Calculations on MgZnO₂ in Fd3̄m with r2SCAN yield a theoretical band gap of 3.46 eV. In the lab, MgZnO2 (alloy, P63mc) shows a band gap of 4.5 eV (film). With WC, we obtain for IrNi₃Si₄ in R3 a theoretical band gap of 0.00 eV. With HSE06@PBE, we obtain for CdS in P6₃mc (input structure in space group P63mc) a theoretical band gap of 2.01 eV. Experiment gives CdS (phase not stated) a band gap of 2.42 eV (direct, bulk). Calculations on BaGaGeH in P3m1 (+1.5% biaxial strain in the (11-20) plane) with r2SCAN yield a theoretical band gap of 0.36 eV. Calculations on HfO₂ in P4₂/nmc with PBE0 yield a theoretical band gap of 7.08 eV. Experiment gives HfO2 (phase not stated) a band gap of 5.65 eV (300 K). Calculations on MgZnSn2O6 in R3 with r2SCAN yield a theoretical band gap of 2.73 eV. With HSE03, we obtain for CuInCl₄ in P2/m a theoretical band gap of 1.85 eV. With GLLB-SC, we obtain for HgMg₃S₄ in Pm (under 4.5 GPa pressure) a theoretical band gap of 3.48 eV. Calculations on calcite-type ScBO₃ (under 1.5 GPa pressure) with LDA yield a theoretical band gap of 3.96 eV. Calculations on Hf₃ZrO₈ in P1 with B3LYP yield a theoretical band gap of 5.77 eV. With WC, we obtain for δ-WN in P6̄m2 (+3% biaxial strain in (0001), no Poisson relaxation) a theoretical band gap of 0.00 eV. Calculations on MgCd₃O₄ in P3m1 (uniaxially strained by -1% along [0001]) with HSE06@PBE yield a theoretical band gap of 1.45 eV. Calculations on BiSeS in C2/m with HSE06@PBE yield a theoretical band gap of 1.19 eV. With HSE06, we obtain for LuCuNI in P3m1 a theoretical band gap of 2.30 eV. Calculations on ScAlN₂ in P3m1 with GW (G0W0@PBE) yield a theoretical band gap of 4.13 eV. Calculations on GaBP₂ in P4̄m2 (ordered, space group Pmm2, 33% unlike pairs) with r2SCAN yield a theoretical band gap of 0.53 eV. Calculations on PdPt3SiGe3 in Pm (-0.8% biaxial strain in the (010) plane) with r2SCAN yield a theoretical band gap of 0.00 eV. Calculations on AlTaO4 in Cmmm with HSE06 yield a theoretical band gap of 3.41 eV. With r2SCAN, we obtain for ZrVN₂ in R3̄m (under 8 GPa pressure) a theoretical band gap of 0.00 eV. Calculations on columbite TiO₂ (biaxial ε_∥ = -1.5%, (001) plane) with PBE yield a theoretical band gap of 2.64 eV. Experiment gives TiO2 (Pbcn) a band gap of 3.18 eV (powder, nanostructure, valence-loss EELS and UV-VIS diffuse reflectance). With r2SCAN, we obtain for Sr₂TiO₄ in I4/mmm (same cell size and shape as Sr₂HfO₄) a theoretical band gap of 2.17 eV. When unstrained Sr2TiO4 (I4/mmm) is measured, the band gap is 3.25 eV (powder, photoelectrochemical photocurrent spectrum). Calculations on tetragonal PbTiO₃ in P4mm (uniaxially strained by +3% along [110]) with r²SCANh yield a theoretical band gap of 2.70 eV. With LDA, we obtain for rhombohedral Al₄C₃ a theoretical band gap of 1.40 eV. Experimentally, Al4C3 (R-3m) has a band gap of 3.0 eV (approximate value). Calculations on InGaO₃ in R3̄ (biaxial ε_∥ = -2.4%, (0001) plane) with HSE06@PBE yield a theoretical band gap of 3.52 eV. Measurements on unstrained InGaO3 (β-Ga2O3 type, C2/m) find a band gap of 3.3 eV (approximate).